Formula  Space group  Theory  Remark  Result  experimental value
LuTeCl  Pmmn, #59  r2SCAN+D4  -  crystallographic density D$_{x}$ 5.90 g/cm3; ΔE vs. competing phases 38 meV/atom  -
ZrF3  P4/n  r2SCAN, of the electrons alone, at long wavelengths  -  refractive index (RI) 1.946; double refraction 0.608  -
orthorhombic zinc tin nitride  Pna2$_{1}$, #33  r2SCAN+rVV10  -  DOS effective mass of electrons m$_{de}$ 0.07 m0; electron effective mass in the lightest direction 0.08 m0; electron effective mass in the heaviest direction 0.08 m0; splitting between the lowest and next conduction bands at the conduction band minimum 2.76 eV; valence-band DOS effective mass 1.59 m0; minimum eigenvalue of the hole effective-mass tensor 0.87 m0  -
potassium tribromide (KBr$_{3}$)  Pnnm, #58  r2SCAN+rVV10  -  E$_{form}$ -1.02 eV per atom  -
NaLaGeSe$_{4}$  P2$_{1}$, #4  r2SCAN+rVV10  -  crystallographic density D$_{x}$ 4.81 g/cm3; cohesion energy 4.19 eV per atom  -
LiMgAlO$_{3}$  C2/m, #12  DFT (r2SCAN)  -  m$_{e}$* 0.46 m0  -
YMgCdIn  F-43m  DFT (PBEsol)  -  crystallographic density D$_{x}$ 6.15 g/cm3; DOS at the Fermi level 0.29 per eV per atom  -
Na$_{2}$(NO$_{3}$)Cl  Pnma, #62  G0W0 with the Bethe-Salpeter equation (from r2SCAN)  -  calculated optical gap E$_{opt}$ from G_0W_0 plus the Bethe-Salpeter equation 3.44 eV; lowest G₀W₀-BSE excitation energy at Q = 0 3.44 eV; calculated excitonic binding energy entering the optical bandgap 4.40 eV  -
LiCo$_{2}$Si  Fm$\bar{3}$m, #225  phonons alone in r2SCAN, at 300 K  -  electron MFP at 300 K from r²SCAN 25.6 nm  -
LaNiCdH2  P63/mmc  DFT (r2SCAN)  -  E$_{form}$ -0.42 eV per atom  -
Zr$_{3}$O  R$\bar{3}$c, #167  PBEsol, at 300 K with vibrations  -  atomic volume at 300 K with phonon contributions (PBEsol) 17.57 Å³ per atom  volume 17.83 Å³/atom (diffraction)
SrCdSbP  P4/nmm, #129  r2SCAN+rVV10  -  flat-surface solar absorptance 53 %; −ε$_{1}$/ε$_{2}$ at 633 nm 0.00; R at 633 nm 30 %  -
Pd$_{2}$Cd$_{2}$In  P4/mbm, #127  DFT (r2SCAN)  -  crystallographic density D$_{x}$ 9.66 g/cm3; ΔE vs. competing phases 47 meV/atom; cohesion energy 2.95 eV per atom; DOS at the Fermi level 0.33 per eV per atom  -
Al3AsSe3  Cm  hybrid DFT (HSE06)  -  calculated energy band gap 1.98 eV  -
Co$_{2}$Be$_{3}$  R$\bar{3}$m, #166  DFT (r2SCAN)  the magnetic order is undecided  maximum on-site magnetic moment 1.07 μ_B; magnetization 0.52 T; absolute spin polarisation at the Fermi level 47 %; lowest energy among non-FM spin configurations, referenced to FM 0.2 meV per magnetic atom  -
Ag$_{2}$Cd$_{5}$In$_{4}$Se$_{12}$  I$\bar{4}$, #82  hybrid DFT (HSE06)  -  calculated E$_{g}$ (direct) 1.34 eV  -